DFT results

orthorhombic lanthanum monogermanide (No. 62) (using the ZrGe cell parameters) was studied in HISS, where its theoretical electronic band gap equals 0.00 eV.
rhombohedral Mn₄STe₃ (No. 160) was studied in PBEsol (remark: not the ground state), where its theoretical electronic band gap equals 0.00 eV.
hexagonal Mg₄IrPtSi₂ (No. 187) (using the Mg₄IrPtAl₂ cell parameters) was studied in r²SCAN, where its theoretical electronic band gap equals 0.00 eV.
Within BLYP+U, SrHfV2O8 (C2/m) is found to have a theoretical electronic band gap of 3.36 eV.
monoclinic MgSc₂HfN₄ (No. 10) (+3% [100] uniaxial strain) was studied in HSE06, where its theoretical electronic band gap equals 0.66 eV.
ZrTi2S3Se3 (P3m1) was studied in vdW-DF, where its theoretical electronic band gap equals 0.00 eV.
Within HSE06, triclinic Al₄Se₃S₃ (No. 1) is found to have a theoretical electronic band gap of 3.17 eV.
Within r²SCAN, rhombohedral niobium indium carbide (No. 160) is found to have a theoretical electronic band gap of 0.00 eV. Measurements on Nb2InC (P63/mmc) find a band gap of 0 eV (a metal, no gap).
tetragonal InNiSn (No. 131) was studied in AM05, where its theoretical electronic band gap equals 0.00 eV.
trigonal Sr₃SSe₂ (No. 164) was studied in PBEsol, where its theoretical electronic band gap equals 2.06 eV.
rhombohedral Cd₄SSe₂Te (No. 160) (-1% isotropic strain within the (101̄0) plane) was studied in r²SCAN, where its theoretical electronic band gap equals 0.41 eV.
Within r²SCAN, tetragonal AuCd₂AlS₄ (No. 121) is found to have a theoretical electronic band gap of 1.18 eV.
Within evGW@r2SCAN, HfSn3O8 (Pmmm) is found to have a theoretical electronic band gap of 4.08 eV.
Within r2SCAN+SOC, MoRu3Al2 (P4/mmm) is found to have a theoretical electronic band gap of 0.00 eV.
Within PBEsol, Ti2Se3 (R-3c) (+1% biaxial strain in the (0001) plane, other dimensions held) is found to have a theoretical electronic band gap of 0.00 eV.
CaYIr4 (F-43m) (+2% biaxial strain in the (001) plane) was studied in HSE06, where its theoretical electronic band gap equals 0.00 eV.
Within PBEsol+D3(BJ), hexagonal tricalcium dinitride (No. 194) is found to have a theoretical electronic band gap of 0.76 eV. When Ca3N2 (α, anti-bixbyite, Ia-3) is measured, the band gap is 1.55 eV.
cubic ScAgCuIn (No. 216) ((001) plane strained biaxially by +2%, remaining dimensions unchanged) was studied in HSE06, where its theoretical electronic band gap equals 0.00 eV.
trigonal Pt₂CuAl₃ (No. 164) was studied in PBEsol, where its theoretical electronic band gap equals 0.00 eV.
Within r2SCANh, rhombohedral KYS₂ (No. 160) is found to have a theoretical electronic band gap of 3.50 eV. Experiment gives KYS2 (R-3m) a band gap of 4.01 eV (doped, band edge in photoluminescence excitation).
Ba4RhAsBr2 (P2/m) was studied in EV93, where its theoretical electronic band gap equals 1.16 eV.
Within WC, hexagonal Ag₂Zn₄AlSi (No. 187) is found to have a theoretical electronic band gap of 0.00 eV.
Within revPBE0, tetragonal platinous sulfide (under +2.25% shear between [110] and [001]) is found to have a theoretical electronic band gap of 2.39 eV. Experimentally, unstrained PtS (P42/mmc) has a band gap of 0.64 eV (thermal gap).
Within HSE06, Al3BSb4 (Amm2) is found to have a theoretical electronic band gap of 0.41 eV.